Q: What does RPBE+D3 give for Ga3AlO6 [Cm]?
A: The mean electron mass is 0.27 m_e.

Task: estimate the DFT (LDA) result for 4H-SiC ((0001) biaxial strain, ε = -2.4%).
Answer: volume 9.7 Å³/atom
Experiment gives unstrained SiC (24-layer polytype, R3m) a volume of 10.37 Å³/atom (diffraction).

Q: What does DFT-PBE give for AgBiV4O12 [P-1] (+1.5% uniaxial strain along [010])?
A: The energy relative to the unstrained cell is 1.127 meV/atom and the uniaxial stress, positive in tension is 1.699 GPa.

Task: estimate the DFT-PBEsol result for monoclinic ordered Zn$_2$Sn$_{0.5}$Si$_{0.5}$O$_4$ [No. 12].
Answer: mean distance from the Zn site to its first shell of neighbours 2.053 Å

Task: estimate the PBE+U result for CsCrTa2O7 [Pmc21].
Answer: net moment 0.27 μB/atom

Q: What does PBE+D3(BJ) give for tetragonal ZrCdO$_2$Br$_2$ [No. 99] (at a pressure of 4 GPa)?
A: The mean electron mass is 0.36 m_e.

Q: What does DFT-r2SCAN give for monoclinic ZnHg$_4$CdSe$_6$ [No. 8]?
A: The volume is 28.2 Å³/atom.

Q: What does DFT (LDA) give for Pd3P [Pnma] (+1.6% uniaxial strain along [010])?
A: The density of states within about 0.4 eV of the Fermi level is 0.389 states/eV per atom.

Task: estimate the DFT-r2SCAN result for rhombohedral AlLaO$_3$ [No. 167].
Answer: calculated smallest direct gap 4.457 eV
Measurements on AlLaO3 (R-3c) find a band gap of 5.6 eV (perovskite).

Q: What does PBE0@PBE give for orthorhombic AlAgLi$_2$N$_2$ [No. 31]?
A: The calculated band gap is 2.09 eV.

Task: estimate the DFT-PBEsol result for osbornite (TiN).
Answer: lattice constant a 4.206 Å, density 5.522 g/cm³, mean distance to the nearest neighbour 2.103 Å, shortest distance from Ti to its first shell of neighbours 2.103 Å and longest distance from Ti to its first shell of neighbours 2.103 Å
As measured, it has a = 4.24 Å (fcc, bulk) and a density of 5.4 g/cm³ (cubic (fcc)).

Task: estimate the LAK result for RuNiAl2 [P4/mmm] (+2% biaxial strain in the (110) plane).
Answer: density of states within about 0.2 eV of the Fermi level 0.342 states/eV per atom and mean Fermi velocity 5.332 10⁵ m/s

Task: estimate the DFT-PBEsol result for trigonal ReNbS$_4$ [No. 164] (remark: doubtful: it includes the strain energy of another functional's geometry).
Answer: energy of formation -0.72 eV/atom

Q: What does DFT-PBEsol give for tetragonal RuScLa$_2$O$_6$ [No. 123]?
A: The density of states within about 0.2 eV of the Fermi level is 0.336 states/eV per atom.

Task: estimate the PBE+D3(BJ) result for HfZrSn3S5Se5 [P3m1].
Answer: lattice constant a 3.721 Å, lattice constant c 29.58 Å, density 5.530 g/cm³ and mean distance to the nearest neighbour 2.625 Å

Q: What does PET-OMat-S (machine-learned potential) give for cubic ordered Si$_{0.625}$Ge$_{0.375}$ [No. 215] ((110) biaxial strain, ε = -2%)?
A: The volume is 20.9 Å³/atom.

Q: What does AM05 give for trigonal TiCrTaC [No. 164] (at a pressure of 15 GPa)?
A: The density of states within about 0.2 eV of the Fermi level is 0.958 states/eV per atom.

Q: What does DFT-PBEsol give for a sheet of WMoS4 (on the lattice of WMoSe4)?
A: The mean distance to the nearest neighbour is 2.420 Å, the height between the outermost atoms is 3.044 Å and the mean distance from the S site to its 3 nearest neighbours is 2.424 Å.

Task: estimate the vdW-DF-cx result for monoclinic ordered Ge$_{0.5}$Si$_{2.5}$N$_4$ [No. 6] ((001) biaxial strain, ε = -2.4%).
Answer: mean electron mass 0.76 m_e

Q: What does WC give for cubic Co [No. 225]?
A: The net moment is 1.62 μB/atom.
Measurements on Co (Fm-3m) find a saturation moment per atom of 1.7 μB (fcc, bulk phase value).

Q: What does B3LYP give for layered hexagonal AlN (uniaxial ε_[0001] = +2.4%, ε$_⊥$ = 0)?
A: The calculated smallest direct gap is 4.896 eV.
Experiment gives AlN (F-43m) a smallest direct gap of 5.93 eV (film, spectroscopic ellipsometry).

Q: What does PET-OMat-S+D3(BJ) (machine-learned potential) give for AlB2P2Sb [P3m1] (at 2.5 GPa)?
A: The volume is 16.1 Å³/atom.

Q: What does LAK give for Heusler Co$_2$MnSb (remark: doubtful)?
A: The density of states within about 0.2 eV of the Fermi level is 0.181 states/eV per atom and the spin polarisation near the Fermi level is 99.43 %.

Q: What does optB88-vdW give for rhombohedral HfSnO$_3$ [No. 148] (-4.5% equibiaxial strain in (0001), other strain components zero)?
A: The calculated smallest direct gap is 3.113 eV.

Q: What does revPBE give for hexagonal ordered W$_{0.5}$Mo$_{0.5}$SeTe [No. 187] ((0001) biaxial strain, ε = +1.5%)?
A: The calculated smallest direct gap is 0.221 eV.

Task: estimate the DFT-PBE result for monoclinic FeMnNa$_2$F$_6$ [No. 12] (remark: not the ground state).
Answer: mean distance from the Mn site to its 6 nearest neighbours 2.142 Å

Task: estimate the DFT-PBEsol result for chalcopyrite NaPN2 [I-42d] (-2.4% biaxial strain in the (001) plane, other dimensions held).
Answer: energy relative to the unstrained cell 14.20 meV/atom and mean in-plane stress, positive in tension -8.994 GPa

Q: What does DFT (LDA) give for Cd6S3SeTe2 [P3m1] (remark: doubtful: it includes the strain energy of another functional's geometry)?
A: The energy of formation is -0.51 eV/atom.

Q: What does HSE06@PBE give for cubic K$_2$SeBr$_6$ [No. 225] ((001) biaxial strain, ε = +2.25%)?
A: The calculated smallest direct gap is 2.941 eV.

Q: What does PBE+D3 give for MgHgI4 [P-4m2]?
A: The bulk modulus is 14 GPa.

Q: What does PET-MAD-S 1.6 (machine-learned potential) give for rhombohedral InGaO$_3$ [No. 146]?
A: The shear modulus (Hill average) is 76.07 GPa, the Young's modulus (Hill average) is 197.0 GPa, the elastic constant C11 is 336.6 GPa, the elastic constant C12 is 140.7 GPa, the elastic constant C13 is 78.44 GPa and the elastic constant C33 is 223.8 GPa.

Q: What does PET-MAD-S 1.6 (machine-learned potential) give for rutile-type WO$_2$?
A: The volume is 11.0 Å³/atom.
When WO2 (P21/c) is measured, the volume is 11.09 Å³/atom (diffraction).